First-principles data

We ran DFT (PBEsol) on a Ge-for-Al substitution (Ge<sub>Al</sub>) in AlCdInO<sub>4</sub> [R3m, no. 160] (1-in-4 replacement) and found that its theoretical widest gap near the Fermi level is 0.851 eV and its theoretical gap between filled and empty levels is 0.000 eV.

We ran rev-vdW-DF2 on 1T-Cl<sub>2</sub>Fe and found that its net moment is 1.33 μB/atom. Experimentally, Cl2Fe (R-3m) has a saturation moment per atom of 1.467 μB (single crystal, in a saturating field, 4.2 K, saturation magnetisation above the metamagnetic transition).

When the Y<sub>2</sub>CH<sub>2</sub>(11-20) surface [P-3m1, no. 164] (film 3.6 angstroms in thickness) is calculated with PET-OMAD-S (machine-learned potential), the surface energy is 1.35 J/m2.

When a (111) slab of LiZn (approx. thickness 14 Å, Mg instead of the outermost Li) is calculated with DFT (PBEsol) (remark: doubtful), the density of states within about 0.2 eV of the Fermi level is 0.354 states/eV per atom.

We ran DFT (PBE) on a Mn-for-Cd substitution (Mn<sub>Cd</sub>) in zinc-blende CdSe [F-43m, no. 216] (1-in-16 replacement) (remark: doubtful) and found that its net spin moment of the cell is 5 μB.

When a neutral Ga vacancy in ScGaAlN3 [P3m1] (24-atom cell) is calculated with hybrid DFT (HSE06), the theoretical widest gap near the Fermi level is 1.883 eV, the net spin moment of the cell is 2.998 μB and the largest spin moment on one atom is 0.325 μB.

When CdHgS<sub>2</sub>Se<sub>2</sub>Zn<sub>2</sub> [Pm, no. 6] is calculated with PBEsol+D3, the hole mass (harmonic mean over directions) is 0.145 m_e.

We ran hybrid DFT (HSE06) on the H-BLaO<sub>3</sub>(010) surface [P2<sub>1</sub>/m, no. 11] (film 7.7 angstroms in thickness) and found that its theoretical band gap is 5.30 eV.

We ran rev-vdW-DF2 on a vanadium-for-W substitution (site 3 of 4) in MoW [Pmm2, no. 25] (1-in-16 replacement) (remark: doubtful: it includes the strain energy of another functional's geometry) and found that its substitution energy is -0.47 eV.

When AlB<sub>2</sub>P<sub>3</sub> [P3m1, no. 156] is calculated with PBE0, the theoretical widest gap near the Fermi level is 1.699 eV and the theoretical gap between filled and empty levels is 1.699 eV.

When the Ni<sub>2</sub>PdSb<sub>4</sub>(001) surface [C2/m, no. 12] (film 15.9 angstroms in thickness) is calculated with PET-OMat-S (machine-learned potential), the surface energy is 0.44 J/m2.

We ran HSE06@PBE on the Ge<sub>2</sub>SeSnTe<sub>2</sub>(11-20) surface [P3m1, no. 156] (film 6.3 angstroms in thickness) and found that its theoretical smallest direct gap is 1.207 eV.